Simulation summary

Within GGA-PBEsol, tetragonal MgTiGa2 (P4/mmm) is found to have an average DOS within approximately ±0.2 eV of the Fermi level of 0.371 states/eV per atom, a ⟨v_F⟩ of 5.349 10⁵ m/s, a shear modulus (VRH average) of 66.58 GPa, a polycrystalline Young's modulus (Hill) of 161.2 GPa, an elastic modulus C11 of 174.7 GPa and an elastic modulus C12 of 36.48 GPa.

Within HSE06+D3(BJ), AsS2 (R-3m) is found to have an average DOS within approximately ±0.2 eV of the Fermi level of 0.444 states/eV per atom.

Within GGA-PBEsol, tetragonal MgVCo4Ga2 (P4/mmm) (using the MgVRh4Ga2 cell parameters) is found to have an average DOS within approximately ±0.2 eV of the Fermi level of 0.821 states/eV per atom, a spin polarisation in the vicinity of the Fermi level of 56.94 %, a maximum spin magnetic moment on a single atom of 0.402 Bohr magnetons, an E_MCA (positive: easy axis, negative: easy plane) of -0.005 meV per atom, a volumetric magnetocrystalline anisotropy K_mc (positive for easy axis, negative for easy plane) of -0.060 MJ/m³ and an orbital magnetic moment μ_L of the most magnetic species of 0.010 Bohr magnetons.

tetragonal Ag6CdIn (P4/mmm) was studied in r²SCAN+SOC, where its average DOS within approximately ±0.2 eV of the Fermi level equals 0.284 states/eV per atom.

orthorhombic ordered Hf0.2Ti0.8N (Immm) (under uniaxial strain of -0.5% in the [010] direction) was studied in r²SCAN, where its average DOS within approximately ±0.2 eV of the Fermi level equals 0.402 states/eV per atom, its elastic strain energy equals 0.460 meV per atom and its stress along the uniaxial loading direction (positive for tension) equals -2.940 GPa.

orthorhombic BaCd3O4 (Cmmm) (using the BaSr3O4 cell parameters) was studied in mBEEF, where its average DOS within approximately ±0.2 eV of the Fermi level equals 0.196 states/eV per atom.

Y4HfNi5 (P4/mmm) was studied in r²SCAN, where its average DOS within approximately ±0.2 eV of the Fermi level equals 0.719 states/eV per atom.

Within SG4, YLuNi2In4 (Amm2) (remark: doubtful) is found to have an average DOS within approximately ±0.2 eV of the Fermi level of 0.449 states/eV per atom.

La2Ir3CuAl4 (P-4m2) was studied in LDA, where its average DOS within approximately ±0.2 eV of the Fermi level equals 0.739 states/eV per atom.

Within AM05, tetragonal Ti2Co3Ni2Al3 (P4mm) (at p = 8 GPa) is found to have an average DOS within approximately ±0.2 eV of the Fermi level of 0.747 states/eV per atom and a maximum spin magnetic moment on a single atom of 0.001 Bohr magnetons.

Within vdW-DF3-opt2, tetragonal Ta2P (I4/mcm) is found to have an average DOS within approximately ±0.2 eV of the Fermi level of 0.710 states/eV per atom.

Within MS-PBEl, cubic ZrPdCuIn (F-43m) is found to have an average DOS within approximately ±0.2 eV of the Fermi level of 0.386 states/eV per atom and a ⟨v_F⟩ of 4.870 10⁵ m/s.

Within MVS, rhombohedral ZrMnZn3Hg (R3m) (under uniaxial strain of +2.4% in the [0001] direction) is found to have an average DOS within approximately ±0.2 eV of the Fermi level of 0.597 states/eV per atom, a spin polarisation in the vicinity of the Fermi level of -20.63 % and a maximum spin magnetic moment on a single atom of 3.768 Bohr magnetons.

Within GGA-PBEsol, YScSe (P4/nmm) (on the lattice of YScTe) is found to have an average DOS within approximately ±0.2 eV of the Fermi level of 1.029 states/eV per atom, a shear modulus (VRH average) of 27.52 GPa, a polycrystalline Young's modulus (Hill) of 66.89 GPa, an elastic modulus C11 of 64.58 GPa, an elastic modulus C12 of 35.58 GPa and an elastic modulus C13 of 19.03 GPa.

Within r²SCAN, HfNbF6 (Fm-3m) (+0.5% biaxial strain in the (111) plane) is found to have an average DOS within approximately ±0.2 eV of the Fermi level of 1.344 states/eV per atom, an elastic strain energy of -0.034 meV per atom and an average in-plane stress (tensile positive) of -0.061 GPa.

Within optB88-vdW, tetragonal Hf2NbGa2 (P4/mbm) (using the Ta2NbGa2 cell parameters) is found to have an average DOS within approximately ±0.2 eV of the Fermi level of 0.775 states/eV per atom.

cubic AgGa (Pm-3m) was studied in HSE, where its average DOS within approximately ±0.2 eV of the Fermi level equals 0.293 states/eV per atom and its ⟨v_F⟩ equals 13.85 10⁵ m/s.

Within GGA-PBEsol, hexagonal Ba2PtIrSb2 (P-6m2) is found to have an average DOS within approximately ±0.2 eV of the Fermi level of 0.913 states/eV per atom, a shear modulus (VRH average) of 22.17 GPa, a polycrystalline Young's modulus (Hill) of 60.04 GPa, an elastic modulus C11 of 132.5 GPa, an elastic modulus C12 of 99.02 GPa and an elastic modulus C13 of 35.64 GPa.

Within BLYP, hexagonal ordered Hf0.5Zr0.5B2 (P6/mmm) (biaxial ε_∥ = -3%, (10-10) plane) is found to have an average DOS within approximately ±0.2 eV of the Fermi level of 0.101 states/eV per atom.

Within TM, rhombohedral Na2Hg2CaBi2 (R-3m) is found to have an average DOS within approximately ±0.2 eV of the Fermi level of 0.359 states/eV per atom.

Rh3IrAl4 (P4/mmm) (at 2.5 GPa) was studied in vdW-DF-C09, where its average DOS within approximately ±0.2 eV of the Fermi level equals 0.299 states/eV per atom.

Within HSE, tetragonal NiAgGa4 (P4/mmm) (under uniaxial strain of -3% in the [001] direction) is found to have an average DOS within approximately ±0.2 eV of the Fermi level of 0.254 states/eV per atom.

Within TM, cubic In6Al2O (Fm-3m) (using the Y6Al2O cell parameters) is found to have an average DOS within approximately ±0.2 eV of the Fermi level of 0.474 states/eV per atom.

Within GGA-PBEsol, MnRhAs (P-62m) (spins up-up-down) is found to have an average DOS within approximately ±0.2 eV of the Fermi level of 0.906 states/eV per atom, a spin polarisation in the vicinity of the Fermi level of -4.29 %, a maximum spin magnetic moment on a single atom of 3.336 Bohr magnetons and a ΔE vs. the calculation with initially parallel spins of 181.1 meV per Mn atom. In the lab, MnRhAs (hexagonal Fe2P-type, P-62m) shows an ordered moment of 3.55 μB (for Mn, 6 K, neutron diffraction).